Calculated properties

crystal; space group; system; theory; remark; result; lab value
cubic BaF2; Fm-3m; (111) surface; r2SCAN meta-GGA; -; ionization energy 7.6 eV; -
(112)-oriented CuNdSi surface; I41md; -; RPBE; on the Si side of (112), nearest to Si; "RPBE activation energy for N2 dissociation from the gas phase 1.27 eV; RPBE energy of N2 fragments coadsorbed on neighboring sites -0.68 eV"; -
Cu7Lu2; C2/m; -; r2SCAN meta-GGA; -; formation energy per atom -0.2 eV per atom; -
Be point defect in the GaN host; -; -; VASP (PBE+U); -; "emitted photon energy hν 1.83 eV; radiative capture coefficient Cn 0.311 10⁻¹³ cm³/s"; -
alpha-Ta2C; P-3m1; -; r2SCAN meta-GGA; -; volume 14 Å3/atom; volume = 13.77 Å³/atom (293 K, diffraction)
Cs4Sn2O2F10; C2/m; -; HSE06 hybrid DFT; -; computed smallest direct gap 5.14 eV; -
Si: the Si(001) surface with 2 N and 2 H added, structure f78387; -; -; our DFT code (PBEsol); -; energy referenced to the starting point -1.76 eV; -
ScOBr; P4/nmm; -; HSE06+D3; -; computed band gap Eg 3.6 eV; -
NV⁻ centre (cap: 3 × Sn) in (−2, −2, +2)%-strained 3C-SiC; -; -; r²SCAN with broken-symmetry determinants; -; energy of the singlet state above the triplet 0.19 eV; -
Ge grown at 900 °C and doped with Ga to 10^19.63 cm⁻³; -; -; HSE (25% exact exchange in Si, 33% in Ge); -; acceptor energy level 0.00983 eV; -
rock-salt LuS; Fm-3m; (100) surface; r2SCAN meta-GGA; -; specific surface energy 0.7 J/m2; -
ErSeI; Pmmn; -; HSE06 hybrid DFT; 4f levels left out; computed band gap Eg 2.9 eV; -
Ac3Au2Si2; Immm; compare: mixture; DFT (PBEsol); -; "V0 (PBEsol) 26.96 Å3/atom; PBEsol formation energy -0.727 eV per atom"; -
H–Si–CH2–Si(O)–OCH3 dimer under +1.5% strain; -; -; r²SCAN ΔSCF with a full core hole; -; "oxygen 1s binding-energy shift ΔEB 0.18 eV; Si 2p chemical shift for the left atom 0.55 eV"; -
Cs2GaF5; P4/mmm; element: F, temperature: 800, vacancies: 0; PET-MAD, by classical dynamics; an upper limit; "base-10 logarithm of the tracer self-diffusion coefficient of fluorine (or an upper bound on it) in the perfect lattice at 800 K, from molecular dynamics with a universal machine-learning potential -8.16 cm²/s; log₁₀ σ_ion of F (value or upper limit, 800 K, perfect crystal, uMLIP-MD) -3.36 S/cm"; -
NV⁻ in diamond (ε = (−2, 0, 0)%, [¹³C] = 3.5%); -; -; r²SCAN with core polarisation; -; ¹³C Fermi contact term at C1 155 MHz; -
(001)-oriented ThN2H2 surface; Pnma; -; r²SCAN+rVV10; -; specific surface energy 0.8 J/m2; -
LaSrH5; Cc; -; r2SCAN meta-GGA; -; volume 13 Å3/atom; -
matlockite-type BaClF; P4/nmm; -; vdW-DF-cx; -; "density 4.67 g/cm³; energy above the lowest-energy combination of other phases -53 meV/atom"; density = 4.51 g/cm³ (tetragonal, 291 K)
NdNiRuP2; P4/nmm; -; r2SCAN meta-GGA; 4f moments left out; net spin moment 0.0 μ_B/atom; -
Cd2GeO4; Cmcm; -; r2SCAN meta-GGA; -; formation energy per atom -1.5 eV per atom; -
TaAcO4; Cmc21; -; r²SCAN+rVV10; -; computed band gap Eg 3.8 eV; -
Ba3Y4O9; R3; -; r2SCAN meta-GGA; -; "density 5.55 g/cm³; energy above the lowest-energy combination of other phases 11 meV/atom; cohesive energy 6.48 eV per atom"; -
ScRhTe; F-43m; -; r²SCAN+D4; -; formation energy per atom -1.2 eV per atom; -
SnS:Na (N_Na = 10^18.85 cm⁻³, T_growth = 300 °C, anion share = 1); -; -; HSE (33% exact exchange) defect energies in mass action; -; "log₁₀ of the hole density in cm⁻³ 18.85; log10 of the compensating charge density in cm⁻³ 12.73; log₁₀ solid solubility (cm⁻³) 19.01; chemical potential excess over saturation -0.0381 eV"; -
WS2:Nb (N_Nb = 10^20.7 cm⁻³, T_growth = 800 °C, anion share = 0.8); -; -; our DFT code (r²SCAN); -; "log₁₀ of the hole density in cm⁻³ 20.70; chemical potential excess over saturation 0.0173 eV"; -
Th3GeO8; I-42m; -; r2SCAN meta-GGA; -; "density 8.75 g/cm³; energy above the lowest-energy combination of other phases 74 meV/atom; cohesive energy 7.23 eV per atom"; -
GaSb, doped with 10^19.95 cm⁻³ Zn, grown at 700 °C with anion share 0.65; -; -; our DFT code (r²SCAN); -; "log₁₀ of the hole density in cm⁻³ 19.95; acceptor energy level 0.0106 eV; log10 of the compensating charge density in cm⁻³ 14.23; chemical potential excess over saturation -0.597 eV"; -
Mg2(fumarate)(terephthalate)(pyrazine); -; -; r²SCAN-D4; -; "binding energy of NF3 21.1 kJ/mol; binding energy of CHF3 34.3 kJ/mol; density 0.713 g/cm³; diameter of the largest sphere that can pass through the pores 4.7 Å"; -
Al2ZnTe4; Pmn21; -; DFT (PBEsol); -; net spin moment 0.0 μ_B/atom; -
Be3CaO4; P-62c; -; a learned potential, harmonic, on a structure that the potential relaxed and DFT didn't; -; "MLIP-predicted lowest ω_opt(Γ) (< 0 if imaginary) -143 1/cm; MLIP highest zone-center phonon frequency without the non-analytical correction 1076 1/cm; lowest cell-doubling zone-boundary phonon frequency (MLIP, imaginary modes shown as negative) -133 1/cm; imaginary soft-mode frequency from an ML potential (most negative value, 0 if none) -143 1/cm; highest phonon frequency from a machine-learned interatomic potential 1177 1/cm"; -
CsSbO2; C2/c; -; DD-r²SCANH with spin-orbit coupling; -; computed band gap Eg 4.6 eV; -